Calculated properties

compound & space group & system & theory & result & measured \\
\hline
KAg2PS4 & I-42m & - & PET-OMat-S (machine-learned potential) & atomic volume 23 A^3/atom & volume = 22.56 Å³/atom (diffraction) \\
Ga$_2$Ag$_2$TeSe$_3$ & Fmm2 & - & MACE-MPA-0 (machine-learned potential) & bulk modulus 42 GPa & - \\
GeSi$_4$C$_4$Sn & P3m1 & at 4 GPa & PBE & calculated band gap 0.0 eV & - \\
calcium hexaboride (CaB$_6$) & Pm$\bar{3}$m & +0.8% (110) biaxial strain & PBE & E$_{strained}$ − E$_{unstrained}$ 1.024 meV per atom; mean biaxial stress (tension positive) 2.251 GPa & - \\
Mg2AsF & R-3m & at 10 GPa & r2SCAN & calculated minimum direct band gap 2.325 eV & - \\
PtGe$_4$ & P4/nbm & - & PBEsol & mass per unit volume 9.163 g/cc; avg. NN distance r$_{NN}$ 2.593 Å; lattice constant a 6.016 Å; c 4.864 Å; average Ge-site bond length (13 nearest neighbors) 2.989 Å & - \\
pyrite-type NiS2 & Pa-3 & +2% biaxial strain in the (001) plane & LDA & DOS within ~0.4 eV of E$_F$ 0.693 states/eV per atom; E$_{strained}$ − E$_{unstrained}$ 6.721 meV per atom; mean biaxial stress (tension positive) 3.877 GPa & - \\
ordered In$_{0.5}$Ga$_{0.5}$Te & P4/ncc & - & rev-vdW-DF2 & mass per unit volume 6.085 g/cc; avg. NN distance r$_{NN}$ 2.861 Å; lattice constant a 8.405 Å; c 6.794 Å; minimum distance from Ga to any other atom 2.682 Å & - \\
ReMoSe$_4$ & - & nanosheet & PBEsol & vacuum work function 4.3 eV & - \\
Ni$_3$PtSi$_4$ & P4mm & - & PBEsol & DOS within ~0.2 eV of E$_F$ 0.297 states/eV per atom & - \\
ordered W$_{0.25}$Mo$_{0.75}$N & Imm2 & - & PBE & DOS within ~0.2 eV of E$_F$ 0.522 states/eV per atom & - \\
WNb$_3$C$_2$ & Cm & uniaxial [001] strain of +0.5% & r2SCAN & distance from carbon to the furthest atom in its first coordination sphere 2.204 Å; mean lateral strain ε$_{lat}$ -0.121 % & - \\